1. KNaCuAsS4 in I-4: an optimally tuned hybrid (PBE-based, with a spin-orbit correction) calculated excess of the least direct gap over the band gap, by the optimally tuned hybrid 0.12 eV
2. ScTi3C4 in Cmmm: DFT-r2SCAN density 4.59 g/cm³, cohesive energy 6.87 eV/atom, states at Fermi level 0.265 per eV per atom
3. KInSnP2 in #160: DFT-r2SCAN shear modulus 21 GPa, Young's modulus 53 GPa
4. BaAgTiSbO6 in #216: DFT-r2SCAN formation energy -2.23 eV per atom
5. Ba2Y2O5 in #12: DFT-r2SCAN formation energy -3.35 eV per atom
6. LaIrSb3 in #57: DFT-r2SCAN shear modulus 42 GPa, Young's modulus 108 GPa
7. Ga2GeS in Pna21, temperature: 300: Boltzmann equation in PET-MAD, on a structure that the potential relaxed and DFT didn't share of the lattice thermal conductivity that is tunnelling between modes at 300 K by the Boltzmann equation in a learned potential 2.74 %, share of the heat-carrying phonons' scattering that is by four-phonon collisions at 300 K by the Boltzmann equation in a learned potential 8.7 %, free path beyond which half of the heat is carried at 300 K by the Boltzmann equation in a learned potential 103.8 nm, lattice thermal conductivity along a at 300 K by the Boltzmann equation in a learned potential 6.11 W/(m K), lattice thermal conductivity along b at 300 K by the Boltzmann equation in a learned potential 7.74 W/(m K), lattice thermal conductivity along c at 300 K by the Boltzmann equation in a learned potential 6.78 W/(m K)
8. Dy3GaSn4 in #174: DFT-r2SCAN phonon-limited resistivity at 300 K along the best direction in r2SCAN 32.79 μΩ cm, ratio of the highest to the lowest resistivity by direction in r2SCAN 1.00, phonon-limited resistivity at 77 K by Ziman's formula in r2SCAN 6.58 μΩ cm, rise of the phonon-limited resistivity with temperature at 300 K in r2SCAN 0.346 % per K, Drude lifetime of the electrons at 300 K in r2SCAN 14.4 fs, plasma energy in r2SCAN 3.22 eV
9. Tl5SrTiVS8 in #4: r2SCAN+rVV10 largest acousto-optic figure of merit for longitudinal sound 493.00 10⁻¹⁵ s³/kg, largest Brillouin figure n⁷p²/ρv 3971 10⁻⁹ m² s/kg, change of the mean refractive index with pressure 87.60 10⁻³ per GPa, largest stress-optic coefficient 84.91 per TPa
10. Si2TeS3 in P21/c: r2SCAN+rVV10 density 2.91 g/cm³, energy above competing phases 43 meV/atom, cohesive energy 4.10 eV/atom
11. scheelite-type NaIO4 in I41/a: DFT-HSE06 calculated band gap 3.87 eV
12. VO2 in #14: DFT-r2SCAN volume 9.7 Å³ per atom [measured: VO2 (C2/m): volume = 11.42 Å³/atom (diffraction)]